{"formula": "Ti2HfSiO8", "sg": "Cmm2", "case": "at 4.5 GPa", "xc": "hybrid DFT (HSE06)", "cell length a [angstrom]": 6.349, "lattice parameter b [angstrom]": 6.412, "unit-cell edge length c [angstrom]": 5.901, "theoretical density [g/cm^3]": 5.949, "average nearest-neighbour interatomic distance [angstrom]": 1.856, "distance from titanium to the closest atom in its first coordination shell [angstrom]": 1.907}
{"formula": "AlAu2", "sg": "Fm-3m", "xc": "DFT (r2SCAN)", "cell length a [angstrom]": 6.039, "theoretical density [g/cm^3]": 12.70, "average nearest-neighbour interatomic distance [angstrom]": 2.615}
{"formula": "TaAgAl2", "sg": "P4/mmm", "xc": "DFT (r2SCAN)", "cell length a [angstrom]": 2.843, "unit-cell edge length c [angstrom]": 8.107, "theoretical density [g/cm^3]": 8.690, "average nearest-neighbour interatomic distance [angstrom]": 2.843}
{"formula": "WB2", "sg": "Pmmn", "xc": "DFT (r2SCAN)", "cell length a [angstrom]": 2.923, "lattice parameter b [angstrom]": 4.647, "unit-cell edge length c [angstrom]": 4.216, "theoretical density [g/cm^3]": 11.92, "average nearest-neighbour interatomic distance [angstrom]": 1.953, "measured": "WB2 (phase not stated): density 13 g/cm³"}
{"formula": "HfTiNbPd", "sg": "Cmm2", "xc": "DFT (r2SCAN)", "cell length a [angstrom]": 4.621, "lattice parameter b [angstrom]": 4.623, "unit-cell edge length c [angstrom]": 6.610, "theoretical density [g/cm^3]": 10.01, "average nearest-neighbour interatomic distance [angstrom]": 2.810, "average bond length from Hf to its 14 closest atoms [angstrom]": 3.053}
{"formula": "MoBaF6", "sg": "R-3m", "xc": "DFT (r2SCAN)", "cell length a [angstrom]": 7.516, "unit-cell edge length c [angstrom]": 7.329, "theoretical density [g/cm^3]": 4.825, "average nearest-neighbour interatomic distance [angstrom]": 2.060}
{"formula": "AuCuSc2C", "sg": "P4/mmm", "case": "at 4 GPa", "xc": "DFT (r2SCAN)", "cell length a [angstrom]": 4.482, "unit-cell edge length c [angstrom]": 3.788, "theoretical density [g/cm^3]": 7.907, "average nearest-neighbour interatomic distance [angstrom]": 2.241, "average distance from the Cu site to its 2 nearest neighbors [angstrom]": 1.894}
{"formula": "MgCuAl", "sg": "Imma", "xc": "DFT (r2SCAN)", "cell length a [angstrom]": 5.132, "lattice parameter b [angstrom]": 5.209, "unit-cell edge length c [angstrom]": 6.988, "theoretical density [g/cm^3]": 4.083, "average nearest-neighbour interatomic distance [angstrom]": 2.645, "average bond length from Cu to its 12 closest atoms [angstrom]": 2.765}
{"formula": "matlockite (PbFCl)", "xc": "hybrid DFT (HSE06)", "cell length a [angstrom]": 4.115, "unit-cell edge length c [angstrom]": 7.336, "theoretical density [g/cm^3]": 6.995, "average nearest-neighbour interatomic distance [angstrom]": 2.729, "measured": "a = 4.106, c = 7.23 Å (matlockite), density 7.05 g/cm³ (tetragonal, 298 K)"}
{"formula": "CdZn3O2S2", "sg": "C2", "case": "ε_biax = +3% in the (001) plane", "xc": "DFT (r2SCAN)", "cell length a [angstrom]": 11.47, "lattice parameter b [angstrom]": 5.203, "unit-cell edge length c [angstrom]": 4.943, "theoretical density [g/cm^3]": 5.034, "average nearest-neighbour interatomic distance [angstrom]": 2.118, "distance from cadmium to the closest atom in its first coordination shell [angstrom]": 2.227}
{"formula": "BaAl2O4", "sg": "Ama2", "xc": "DFT (r2SCAN)", "cell length a [angstrom]": 8.808, "lattice parameter b [angstrom]": 9.124, "unit-cell edge length c [angstrom]": 5.172, "theoretical density [g/cm^3]": 4.080, "average nearest-neighbour interatomic distance [angstrom]": 1.893, "average bond length from Al to its 4 closest atoms [angstrom]": 1.752, "measured": "BaAl2O4 (P63): density 3.99 g/cm³"}
{"formula": "delafossite InCuO2", "sg": "R-3m", "xc": "hybrid DFT (HSE06)", "cell length a [angstrom]": 3.310, "unit-cell edge length c [angstrom]": 17.34, "theoretical density [g/cm^3]": 6.368, "average nearest-neighbour interatomic distance [angstrom]": 1.924, "distance from copper to the closest atom in its first coordination shell [angstrom]": 1.838, "distance from Cu to its farthest first-shell neighbor [angstrom]": 1.838, "measured": "a = 3.29, c = 17.39 Å (3-layer polytype, powder)"}
{"formula": "HgCdC4N4Se3S", "sg": "P1", "xc": "DFT (r2SCAN)", "remark": "doubtful: two programs disagree under PBEsol", "cell length a [angstrom]": 4.546}
{"formula": "NiWTa2", "sg": "P4/mmm", "xc": "DFT (r2SCAN)", "cell length a [angstrom]": 3.216, "unit-cell edge length c [angstrom]": 6.040, "theoretical density [g/cm^3]": 16.07, "average nearest-neighbour interatomic distance [angstrom]": 2.720}
{"formula": "B3As2Sb", "sg": "Imm2", "xc": "DFT (r2SCAN)", "cell length a [angstrom]": 3.490, "lattice parameter b [angstrom]": 10.47, "unit-cell edge length c [angstrom]": 4.946, "theoretical density [g/cm^3]": 5.584, "average nearest-neighbour interatomic distance [angstrom]": 2.098, "average bond length from As to its 4 closest atoms [angstrom]": 2.090}
{"formula": "Sn2Au", "sg": "Pnnm", "xc": "DFT (PBEsol)", "cell length a [angstrom]": 5.507, "lattice parameter b [angstrom]": 6.969, "unit-cell edge length c [angstrom]": 3.873, "theoretical density [g/cm^3]": 9.705, "average nearest-neighbour interatomic distance [angstrom]": 2.720, "measured": "Sn2Au (ε, orthorhombic, Pbca): density 10.07 g/cm³"}
{"formula": "Zn2SeCl2", "sg": "C2/m", "xc": "r²SCAN+D3(BJ)", "cell length a [angstrom]": 6.304, "lattice parameter b [angstrom]": 3.637, "unit-cell edge length c [angstrom]": 8.804, "theoretical density [g/cm^3]": 4.617, "average nearest-neighbour interatomic distance [angstrom]": 2.510, "average bond length from Se to its 6 closest atoms [angstrom]": 2.613}
{"formula": "ZnCuPtSr", "sg": "R3m", "xc": "DFT (r2SCAN)", "cell length a [angstrom]": 4.341, "unit-cell edge length c [angstrom]": 15.77, "theoretical density [g/cm^3]": 7.969, "average nearest-neighbour interatomic distance [angstrom]": 2.640, "distance from strontium to the closest atom in its first coordination shell [angstrom]": 2.959, "distance from Sr to its farthest first-shell neighbor [angstrom]": 3.712}
{"formula": "SrAu2P", "sg": "I-4m2", "xc": "DFT (r2SCAN)", "cell length a [angstrom]": 4.379, "unit-cell edge length c [angstrom]": 9.612, "theoretical density [g/cm^3]": 9.235, "average nearest-neighbour interatomic distance [angstrom]": 2.616}
{"formula": "AlB2P3", "sg": "P3m1", "case": "at 10 GPa", "xc": "DFT (PBEsol)", "cell length a [angstrom]": 3.255, "unit-cell edge length c [angstrom]": 17.15, "theoretical density [g/cm^3]": 2.988, "average nearest-neighbour interatomic distance [angstrom]": 1.989, "distance from boron to the closest atom in its first coordination shell [angstrom]": 1.924, "distance from B to its farthest first-shell neighbor [angstrom]": 1.979}
{"formula": "Ta4Ti4SiGe3", "sg": "Amm2", "xc": "DFT (PBEsol)", "cell length a [angstrom]": 5.314, "lattice parameter b [angstrom]": 5.314, "unit-cell edge length c [angstrom]": 14.08, "theoretical density [g/cm^3]": 9.701, "average nearest-neighbour interatomic distance [angstrom]": 2.607, "distance from germanium to the closest atom in its first coordination shell [angstrom]": 2.583}
{"formula": "ZrAs2O6F2", "sg": "P-3m1", "case": "at 4 GPa", "xc": "HSE06+D3", "cell length a [angstrom]": 5.714, "unit-cell edge length c [angstrom]": 5.001, "theoretical density [g/cm^3]": 4.405, "average nearest-neighbour interatomic distance [angstrom]": 1.696, "distance from fluorine to the closest atom in its first coordination shell [angstrom]": 1.708, "distance from F to its farthest first-shell neighbor [angstrom]": 1.708}
{"formula": "ordered In0.25Al0.75N", "sg": "Pm", "case": "ε_biax = +2% in the (010) plane", "xc": "DFT (r2SCAN)", "cell length a [angstrom]": 5.292, "lattice parameter b [angstrom]": 3.158, "unit-cell edge length c [angstrom]": 5.702, "theoretical density [g/cm^3]": 4.386, "average nearest-neighbour interatomic distance [angstrom]": 1.929, "distance from nitrogen to the closest atom in its first coordination shell [angstrom]": 1.855}
{"formula": "CdCuAgGeSe4", "sg": "I-4", "xc": "DFT (r2SCAN)", "cell length a [angstrom]": 5.887, "unit-cell edge length c [angstrom]": 11.39, "theoretical density [g/cm^3]": 5.656, "average nearest-neighbour interatomic distance [angstrom]": 2.464, "average bond length from Se to its 4 closest atoms [angstrom]": 2.528}
{"formula": "VRbF3", "sg": "Pm-3m", "xc": "DFT (r2SCAN)", "cell length a [angstrom]": 4.170, "theoretical density [g/cm^3]": 4.429, "average nearest-neighbour interatomic distance [angstrom]": 2.258, "measured": "a = 4.17 Å"}
{"formula": "KCP", "sg": "Cc", "xc": "DFT (PBEsol)", "cell length a [angstrom]": 8.182, "lattice parameter b [angstrom]": 4.632, "unit-cell edge length c [angstrom]": 9.934, "theoretical density [g/cm^3]": 1.486, "average nearest-neighbour interatomic distance [angstrom]": 2.018, "average distance from P to the nearest atom [angstrom]": 1.590}
{"formula": "CoNbTa", "sg": "Fmmm", "xc": "DFT (r2SCAN)", "cell length a [angstrom]": 4.987, "lattice parameter b [angstrom]": 8.476, "unit-cell edge length c [angstrom]": 8.717, "theoretical density [g/cm^3]": 12.00, "average nearest-neighbour interatomic distance [angstrom]": 2.565}
{"formula": "GeSb2Se4", "sg": "R-3m", "case": "-0.75% uniaxial strain along [0001]", "xc": "r²SCAN+rVV10", "cell length a [angstrom]": 4.013, "unit-cell edge length c [angstrom]": 38.48, "theoretical density [g/cm^3]": 5.866, "average nearest-neighbour interatomic distance [angstrom]": 2.793, "distance from selenium to the closest atom in its first coordination shell [angstrom]": 2.784, "distance from Se to its farthest first-shell neighbor [angstrom]": 2.994}
{"formula": "TaLaBa2O6", "sg": "R-3", "case": "ε_biax = -2% in the (0001) plane", "xc": "DFT (r2SCAN)", "cell length a [angstrom]": 6.033, "unit-cell edge length c [angstrom]": 15.17, "theoretical density [g/cm^3]": 7.192, "average nearest-neighbour interatomic distance [angstrom]": 2.167, "distance from oxygen to the closest atom in its first coordination shell [angstrom]": 1.992, "distance from O to its farthest first-shell neighbor [angstrom]": 1.992}
{"formula": "Pd5Ti3", "sg": "P4/mmm", "xc": "DFT (r2SCAN)", "cell length a [angstrom]": 3.276, "unit-cell edge length c [angstrom]": 11.45, "theoretical density [g/cm^3]": 9.135, "average nearest-neighbour interatomic distance [angstrom]": 2.661, "measured": "a = 3.263, c = 11.436 Å (tetragonal tP8)"}
{"formula": "Ti2RhN", "sg": "R-3m", "xc": "DFT (r2SCAN)", "cell length a [angstrom]": 2.939, "unit-cell edge length c [angstrom]": 19.73, "theoretical density [g/cm^3]": 7.177, "average nearest-neighbour interatomic distance [angstrom]": 2.231}
{"formula": "CsCl-type GaCo", "xc": "DFT (r2SCAN)", "cell length a [angstrom]": 2.844, "theoretical density [g/cm^3]": 9.287, "average nearest-neighbour interatomic distance [angstrom]": 2.463, "average bond length from Ga to its 8 closest atoms [angstrom]": 2.463, "measured": "a = 2.875 Å (B2)"}